DFT results

Measurements on C6H7N5O4S (P-1) find a volume of 10.37 Å³/atom (298 K, diffraction). Within r2SCAN+rVV10, C6H7N5O4S (P-1) is found to have a V/N of 9.8 A^3/atom.
Within DFT-r2SCAN, FePd5Pt6 (Immm) is found to have a volume magnetization μ_0M of 0.46 T and a spin polarization at E_F of -30 %.
CsRb2Tl3F6 (C2/m) was studied in DFT-r2SCAN, where its electron DOS effective mass equals 0.50 m_e, its effective DOS N_c (T = 300 K) equals 8.9e+18 cm^-3, its gap to the next-higher conduction band equals 0.48 eV, its hole eff. mass equals 4.6 m_e, its valence band DOS mass equals 5.8 m_e and its effective valence band density of states (300 K) equals 3.5e+20 cm^-3.
Within DFT-r2SCAN, La2Pt5Si (Imm2) is found to have a mean La Bader volume of 20.9 Å³, a mean Pt Bader volume of 24.0 Å³ and a mean Si Bader volume of 9.0 Å³.
Within r2SCAN+rVV10, Cs2NaTl3I6 (C2/m) is found to have an average Bader charge of Cs of 0.80 e, an average Bader charge of Na of 0.88 e, an average Bader charge of Tl of 0.60 e and an average Bader charge of I of -0.71 e.
Within DFT-r2SCAN, laffittite (AgHgAsS3) is found to have an electron occupation of the 4p subshell per arsenic atom of 2.7, an electron occupation of the 3p subshell per sulfur atom of 4.7 and a S 3p-band center vs. VBM (occupied states) of -2.77 eV.
La2Cu3Ga5 (P-4m2) was studied in DFT-r2SCAN, where its Im ε_inter at ħω = 0.5 eV equals 68, its Im ε_inter at ħω = 0.75 eV equals 30, its Im ε_inter at ħω = 1 eV equals 20, its Im ε_inter at ħω = 1.25 eV equals 18, its Im ε_inter at ħω = 1.5 eV equals 17 and its Im ε_inter at ħω = 2 eV equals 19.
Within DFT-r2SCAN, Na6MgF8 (Fm-3m) is found to have a mean Na Bader volume of 8.0 Å³, a mean Mg Bader volume of 4.4 Å³ and a mean F Bader volume of 16.8 Å³.
Within DFT-r2SCAN, ZrFePt6 (P4/mmm) is found to have an elastic tensor component C11 of 334 GPa, an elastic tensor component C12 of 197 GPa, an elastic tensor component C13 of 198 GPa, an elastic tensor component C33 of 336 GPa, an elastic tensor component C44 of 125 GPa and an elastic tensor component C66 of 118 GPa.
TlCuSbBr6 (C2) was studied in r2SCAN+U+rVV10, where its magnitude of m_s(Cu) with SOC equals 0.46 Bohr magnetons.
TlCrP2S7 (C2) was studied in DFT-r2SCAN, where its electron DOS effective mass equals 5.0 m_e, its effective DOS N_c (T = 300 K) equals 2.8e+20 cm^-3, its E(next same-spin CB) − E(lowest CB) equals 0.05 eV, its hole eff. mass equals 3.9 m_e, its valence band DOS mass equals 2.7 m_e and its effective valence band density of states (300 K) equals 1.1e+20 cm^-3.
Within r2SCAN+U, Sr2CrSbO6 (Fm-3m) is found to have an electric field gradient (EFG) V_zz at strontium nuclei of 0.00 ×10²¹ V/m², an electric field gradient (EFG) V_zz at chromium nuclei of -0.01 ×10²¹ V/m², an asymmetry parameter η of the Cr EFG tensor of 0.00, a magnitude of the Cr quadrupole coupling constant of 0.035 MHz, a highest nuclear quadrupole resonance frequency of chromium of 0.018 MHz and an electric field gradient (EFG) V_zz at antimony nuclei of 0.013 ×10²¹ V/m².
Ga2MoO4(SeO3)2 (Pnma) was studied in DFT-r2SCAN, where its a-axis electron effective mass equals 3.4 m_e, its effective electron mass in the c direction equals 5.2 m_e and its electron effective mass m_e* along the b direction equals 20 m_e.
Within DFT-r2SCAN, La3AgIn12 (P4/mmm) is found to have a mean La Bader volume of 24.0 Å³, a mean Ag Bader volume of 21.9 Å³ and a mean In Bader volume of 27.0 Å³.
Within DFT-r2SCAN, LaAg2In3 (Immm) is found to have a volume-specific absorption cross-section σ_abs/V of a small sphere in H₂O (400–700 nm) of 17 μm²/μm³ and a volume-specific absorption cross-section σ_abs/V of a small sphere in H₂O (700–1350 nm) of 3.5 μm²/μm³.
Sc6NiCu5 (Cmmm) was studied in DFT-r2SCAN, where its R(450 nm) equals 32 %, its R(550 nm) equals 36 %, its R(633 nm) equals 45 % and its R(650 nm) equals 48 %.